Simulation summary

DFT-PBEsol run on fluorite-type cobalt disilicide finished: energy of formation = -0.6 eV/atom; vs lab value: formation enthalpy -23.6 kcal/mol (CaF2 type, 298 K)
DFT (LDA) run on YTaO4 (space group P21) (remark: doubtful: it includes the strain energy of another functional's geometry) finished: energy of formation = -3.6 eV/atom; vs lab value: YTaO4 (M' monoclinic, P2/c): formation enthalpy -2067 kJ/mol (powder, 298 K, oxide melt solution calorimetry with literature oxide enthalpies)
DFT-PBE run on Si2CGe (11-20) (space group P3m1), 8.6 Å thick finished: density of states within about 0.2 eV of the Fermi level = 0.190 states/eV per atom
PW91 run on lead carbonate (PbCO3), (010) slab, with a thickness of about 8 Å finished: ionization energy = 6.6 eV